Experiment gives undoped CuGaO2 (R-3m) a band gap of 2.55 eV (powder, optical absorption). We ran SOGGA on substitutional sodium on the gallium site (Na_Ga) in delafossite copper(I) gallium oxide (7.69% Na) and found that its calculated maximum gap around the Fermi energy is 1.119 eV and its calculated energy gap between occupied and unoccupied states is 0.000 eV.
When Cs2BiCl5 in I4mm is calculated with MVS, the calculated maximum gap around the Fermi energy is 4.004 eV and the calculated energy gap between occupied and unoccupied states is 4.004 eV.
We ran hybrid DFT (HSE06) on the neutral bromine self-interstitial (Br_i) in Bi2CsBr7 in P-1 (40-atom cell) and found that its calculated maximum gap around the Fermi energy is 1.885 eV, its calculated energy gap between occupied and unoccupied states is 1.885 eV, its total spin moment per cell is 1 μB and its largest single-site spin moment (m_max) is 0.495 μB.
Experimentally, undoped CuCNS (P63mc) has a band gap of 3.6 eV. We ran hybrid DFT (HSE06) on substitutional rhodium on the copper site (Rh_Cu) in CuCNS in P6_3mc (5.56% Rh) (remark: doubtful) and found that its calculated maximum gap around the Fermi energy is 1.971 eV.
When the neutral magnesium vacancy (V_Mg) (site 2 of 2) in SnMg4SiO8 in P3m1 (42-atom cell) is calculated with HISS, the calculated maximum gap around the Fermi energy is 3.157 eV, the calculated energy gap between occupied and unoccupied states is 0.681 eV, the total spin moment per cell is 2 μB and the largest single-site spin moment (m_max) is 0.582 μB.
We ran DD-r²SCANH on a neutral Zn-on-Mg antisite in MgZn2Te3 in Cmc21 (24-atom cell) and found that its calculated maximum gap around the Fermi energy is 2.531 eV and its calculated energy gap between occupied and unoccupied states is 2.531 eV.
We ran r²SCAN+D3(BJ)-ATM on neutral tellurium on the indium site (Te_In) in In2BaTe4 in I422 (28-atom cell) (remark: doubtful) and found that its calculated maximum gap around the Fermi energy is 0.333 eV.
When Zn3HgMg2S6 in Cm is calculated with GW (G0W0@HSE06), the calculated maximum gap around the Fermi energy is 3.235 eV and the calculated energy gap between occupied and unoccupied states is 3.235 eV.
Experiment gives ZnSnP2 (I-42d) a band gap of 1.66 eV (298 K, direct). We ran r²SCAN-L on ordered chalcopyrite zinc tin diphosphide and found that its calculated maximum gap around the Fermi energy is 1.074 eV and its calculated energy gap between occupied and unoccupied states is 1.074 eV.
When a neutral Sr vacancy in SrAsH in R3m (36-atom cell) is calculated with DFT-PBEsol, the calculated maximum gap around the Fermi energy is 0.616 eV and the calculated energy gap between occupied and unoccupied states is 0.000 eV.
When Se substituting for I (1-fold site) in TeI4 in P-1 (1 in 24) is calculated with DFT (LDA), the calculated maximum gap around the Fermi energy is 0.907 eV and the calculated energy gap between occupied and unoccupied states is 0.000 eV.
When Sn2Zn2Cu4CSe7 in Cm (middle pair) is calculated with hybrid DFT (HSE06), the calculated maximum gap around the Fermi energy is 0.335 eV and the calculated energy gap between occupied and unoccupied states is 0.000 eV.
When Bi2Se2Te (alloy, R-3m) is measured, the band gap is 0.25 eV (ARPES at 10-80 K). When skippenite (Bi2Se2Te) in R-3m is calculated with r²SCAN+rVV10, the calculated maximum gap around the Fermi energy is 1.007 eV and the calculated energy gap between occupied and unoccupied states is 1.007 eV.
We ran DFT-PBEsol on the neutral aluminum vacancy (V_Al) (site 2 of 2) in AlB2N3 in Pm (48-atom cell) and found that its calculated maximum gap around the Fermi energy is 1.591 eV and its calculated energy gap between occupied and unoccupied states is 0.480 eV.
We ran hybrid DFT (HSE06) on neutral gallium on the copper site (Ga_Cu) in GaCuSi2O6 in R3 (40-atom cell) (remark: doubtful) and found that its calculated maximum gap around the Fermi energy is 1.394 eV.
We ran r²SCAN+D3(BJ) on Zn5CdSe3Te3 in Cm and found that its calculated maximum gap around the Fermi energy is 1.456 eV and its calculated energy gap between occupied and unoccupied states is 1.456 eV.
As measured, BeSe (F-43m) has a band gap of 4.3 eV (adamantine, 300 K). When B3 beryllium selenide is calculated with DD-PBE0, the calculated maximum gap around the Fermi energy is 3.815 eV and the calculated energy gap between occupied and unoccupied states is 3.815 eV.
We ran DFT (LDA) on In4GaP4As in I-4m2 and found that its calculated maximum gap around the Fermi energy is 0.256 eV and its calculated energy gap between occupied and unoccupied states is 0.256 eV.
We ran DD-r²SCANH on the neutral mercury self-interstitial (Hg_i) in ordered Mg0.5Hg0.5Se in P2_1/m (32-atom cell) and found that its calculated maximum gap around the Fermi energy is 1.017 eV and its calculated energy gap between occupied and unoccupied states is 1.017 eV.
When Mg0.25Zn0.75S (alloy, P63mc) is measured, the band gap is 3.95 eV (film, 300 K, optical transmission). We ran DFT (r2SCAN) on substitutional cadmium on the zinc site (Cd_Zn) in ordered Mg0.25Zn0.75S in P-43m (1 in 12) and found that its calculated maximum gap around the Fermi energy is 2.843 eV and its calculated energy gap between occupied and unoccupied states is 2.843 eV.
We ran HISS on Cd3S2Te in Cm and found that its calculated maximum gap around the Fermi energy is 1.881 eV and its calculated energy gap between occupied and unoccupied states is 1.881 eV.
When Ge5Si7 in P-4m2 is calculated with DFT-PBEsol, the calculated maximum gap around the Fermi energy is 0.321 eV and the calculated energy gap between occupied and unoccupied states is 0.321 eV.
When substitutional aluminum on the zinc site (Al_Zn) (site 1 of 4) in Zn4HgMgTe6 in Cm (12.5% Al) is calculated with vdW-DF3-opt1, the calculated maximum gap around the Fermi energy is 0.553 eV and the calculated energy gap between occupied and unoccupied states is 0.000 eV.
In experiments on GeSe2 (amorphous, glass), the optical gap is 2.24 eV (approximate). When germanium(IV) selenide in I-42d is calculated with hybrid DFT (HSE06), the calculated maximum gap around the Fermi energy is 2.598 eV and the calculated energy gap between occupied and unoccupied states is 2.598 eV.